crystal	space group	system	theory	remark	result	experiment
2H-CuGaO2	P63/mmc	+1% biaxial strain in the (0001) plane	PBE	-	static εr 10.8	-
TiWHf2O8	C2/m, #12	(010) in-plane biaxial strain of +0.8%	PBE	-	longest center-to-vertex distance in the Hf coordination polyhedron 2.124 Å; εzz (z normal to the (010) plane) -0.610 %	-
GaInSe3	-	2D sheet, uniaxial strain of +1% in the sheet plane, transverse to the shortest primitive vector	PBEsol	doubtful	electron affinity (EA) 5.74 eV	-
copper(I) tetrachloroaluminate	Cmmm, #65	at a pressure of 6 GPa	SCAN	-	V/N 18.2 Å³/atom	CuAlCl4 (Pna21) at ambient pressure: volume = 25.06 Å³/atom (293 K, diffraction)
2H-aluminium phosphide	-	at a pressure of 0.5 GPa	PBEsol	-	lattice parameter a 3.854 Å; length of lattice vector c 6.328 Å; calculated density 2.364 g/cm^3; average distance from each atom to its closest neighbor 2.362 Å; smallest first-neighbour distance of phosphorus 2.362 Å; longest center-to-vertex distance in the P coordination polyhedron 2.372 Å	AlP (cubic, F-43m) at ambient pressure: density = 2.4 g/cm³ (300 K)
Ga7P4As3	R3, #146	-	PBEsol	-	calculated lowest direct bandgap 1.198 eV	-
CrZrCN	R3m	-1.5% biaxial strain in the (0001) plane	LDA	not the ground state	DOS near EF (about ±0.2 eV) 0.699 states/eV per atom; mean carrier speed at the Fermi energy 2.569 10⁵ m/s; spin polarization ratio near the Fermi energy 51.01 %; maximum spin magnetic moment on a single atom 1.806 μB	-
PbCaS2	P4/mmm, #123	lattice fixed to that of CaPbSe2	PBE	-	frequency of the lowest Γ-point optical mode (negative values denote imaginary frequencies) -31.73 cm-1	-
HfWO4	Pc	-	PBE	doubtful: it includes the strain energy of another functional's geometry	enthalpy of formation -2.46 eV/atom	-
Cu2La2I	P-6m2, #187	lattice fixed to that of La2Ni2I	PBE	-	DOS near EF (about ±0.2 eV) 0.739 states/eV per atom	-
TiSn2Pb3O9	Pm, #6	-	PBEsol	-	smallest first-neighbour distance of lead 2.369 Å; longest center-to-vertex distance in the Pb coordination polyhedron 2.699 Å	-
Ir2Ni6GeSi7	Pm	-	PBEsol	-	DOS near EF (about ±0.4 eV) 0.268 states/eV per atom	-